Calculated properties

Formula; Symmetry; System; Theory; Result; measured
AlInN2; P3m1; -; PET-MAD-S 1.6 (machine-learned potential); mean atomic volume 12.9 Å^3/atom; -
B1 ScSe; -; -; DFT-PBEsol; mean atomic volume 19.7 Å^3/atom; volume = 20.09 Å³/atom (diffraction)
PdSb2; Pa-3; on the lattice of AuSb2; LDA (VWN); calculated bandgap energy 0.00 eV; unstrained PdSb2 (Pa-3): band gap = 0 eV (a metal, no gap)
antifluorite Na2Te; -; -0.8% uniaxial strain parallel to [110]; HSE06@PBE; calculated minimum direct energy gap 2.831 eV; -
rock-salt ScN; Fm-3m; -1.2% equibiaxial strain in (001); AM05; "mean density of states in a window of roughly ±0.2 eV centred on EF 0.033 states/eV per atom; strain energy per atom 5.216 meV atom⁻¹; direction-averaged in-plane stress σip (positive for tension) -6.137 GPa"; -
AgLi2Ge; F-43m; -; MS2; "mean density of states in a window of roughly ±0.2 eV centred on EF 0.262 states/eV per atom; mean Fermi speed 9.674 10⁵ m/s"; -
TaZrGe2; P4/mmm; -; DFT-PBEsol; "lowest zone-center optical phonon frequency (negative if imaginary) 70.18 1/cm; basal-plane resistivity due to electron-phonon scattering at 300 K 54.20 μΩ·cm; phonon resistivity ρph parallel to c at T = 300 K 40.15 μΩ·cm; e-ph coupling constant 0.784; mean free path le of conduction electrons at 300 K 3.206 nm"; -
Ga2AgTi; I-4m2; -; DFT (r2SCAN); "elastic constant C13 76.75 GPa; elastic constant C33 150.3 GPa; elastic constant C44 38.84 GPa; direction-averaged Drude plasma frequency 4.990 eV; intraband plasma frequency ωp (E ∥ ab) 4.494 eV; intraband plasma frequency ωp (E ∥ c) 5.857 eV"; -
rock-salt HfN; Fm-3m; -1.2% biaxial strain in the (110) plane; DFT (r2SCAN); "mean density of states in a window of roughly ±0.2 eV centred on EF 0.294 states/eV per atom; mean Fermi speed 11.11 10⁵ m/s; direction-averaged Drude plasma frequency 9.426 eV; ρ × λ (directional average) 6.504 10⁻¹⁶ Ω m²; strain energy per atom 5.956 meV atom⁻¹; direction-averaged in-plane stress σip (positive for tension) -6.875 GPa"; HfN (Fm-3m): plasma energy = 8.09 eV (film, 295 K, Drude-Lorentz fit to published optical spectra)
B2 FeTi; -; -; DFT-PBEsol; bulk modulus K 210 GPa; -
SnCdSeTe; P3m1; -; PET-OMAD-S (machine-learned potential); "polycrystalline shear modulus in the Voigt-Reuss-Hill approximation 6.66 GPa; E_VRH 18.71 GPa; elastic constant C11 53.16 GPa; elastic constant C12 49.94 GPa; elastic constant C13 14.84 GPa; elastic constant C33 43.77 GPa"; -
CdI2-type PdTe2; -; -; DFT (r2SCAN); mean atomic volume 25.0 Å^3/atom; volume = 23.90 Å³/atom (113 K, diffraction)